DFT results

Crystal, Space group, Case, Functional, Result, experiment
tetragonal CuMo₂Al₃, #123, +1% biaxial strain in the (001) plane, PET-OMAD-S (machine-learned potential), energy difference ΔE with respect to the unstrained lattice 2.183 meV/atom; mean in-plane stress (negative in compression) 2.400 GPa, -
tetragonal CuNpPO, #129, -, PBEsol, lattice parameter a 3.718 Å; unit-cell edge length c 8.058 Å; crystallographic density Dx 10.36 g/cm3; mean NN distance 2.303 Å; minimum first-shell distance around O 2.268 Å; d_max from O to its first coordination shell 2.268 Å, "a = 3.773 Å (single crystal, 100 K, single-crystal X-ray diffraction)"
tetragonal Ag₂BaAs₂, #139, +0.8% uniaxial strain along [001], PBEsol, atomic volume 22.7 Å³/atom, "unstrained Ag2BaAs2 (I4/mmm): volume = 23.02 Å³/atom (295 K, diffraction)"
orthorhombic Ni₂CoMn, #47, -, MACE-MPA-0 (machine-learned potential), Hill shear modulus 94.19 GPa; Young's modulus (Voigt–Reuss–Hill average) 238.0 GPa; isotropic Poisson ratio (VRH) 0.263; longitudinal acoustic velocity (polycrystalline average) 5.912 km/s; S-wave velocity of the polycrystalline material 3.351 km/s; Debye temperature (elastic) 492.3 K, -
hexagonal AlPd₃CoNi, #187, -, TASK, density of states within about 0.2 eV of the Fermi energy 0.620 states/eV per atom; spin polarization P close to the Fermi level -53.92 %; largest single-site spin moment (m_max) 2.349 μB, -
tetragonal Ni₃Co₃IrMo, #115, -, HSE06, calculated electronic band gap 0.00 eV, -
Sn4SSe6Te, P3m1, -, rVV10, atomic volume 27.3 Å³/atom, -
rhombohedral Zn₂MgBa, #160, +2% uniaxial strain along [0001], r2SCAN, atomic volume 27.9 Å³/atom, -